Li4ZnF6 (space group P-31m) / r2SCAN meta-GGA / density: 3.45 g/cm³ / cohesive energy: 4.15 eV/atom
SrHf2Se4 (space group Cmcm) / r2SCAN+rVV10 / volume: 23.9 Å³ per atom
RbAuS (space group Cmcm) / HSEsol / magnetic moment: 0.00 μB per atom
Hf7Ti2N8Cl2 (space group P-3m1), no spin / DFT (PBE) / formation energy: -1.65 eV per atom
Eu4Sb2O (space group I4/mmm) / r2SCAN meta-GGA / density: 7.21 g/cm³ / energy above competing phases: -52 meV/atom / cohesive energy: 4.19 eV/atom / states at Fermi level: 0.07 per eV per atom
scandium monogermanide (space group Pnma) / DFT (PBE) / calculated band gap: 0.00 eV
KMgP (space group P-43m) / HSEsol / volume: 25.3 Å³ per atom
Zr2IBr2Cl3 (space group Amm2) / r2SCAN+rVV10 / density: 3.83 g/cm³ / energy above competing phases: 16 meV/atom / cohesive energy: 4.27 eV/atom
NaFe5O8 (space group R3m) / r2SCAN+U / magnetic moment: 0.71 μB per atom
RbLuW2O8 (space group P-3m1) / HSE06 hybrid DFT / volume: 20.2 Å³ per atom
K2FeIO6 (space group P-3m1) / r2SCAN meta-GGA / magnetic moment: 0.00 μB per atom
Co2Ni2Be (space group I4/mmm) / r2SCAN meta-GGA / volume: 9.9 Å³ per atom
Cs2ZrF6 (space group Fm-3m) / DFT (PBE) / volume: 23.8 Å³ per atom; vs experiment: Cs2ZrF6 (P-3m1): volume 19.81 Å³/atom (diffraction)
thallium hafnium bromide (space group Fm-3m) / r2SCAN+rVV10 / volume: 31.3 Å³ per atom
elpasolite dicesium sodium yttrium hexachloride / an optimally tuned hybrid with spin-orbit coupling / calculated band gap: 8.90 eV
Lu3YTeSe5 (space group P1) / HSE06 hybrid DFT / calculated band gap: 1.70 eV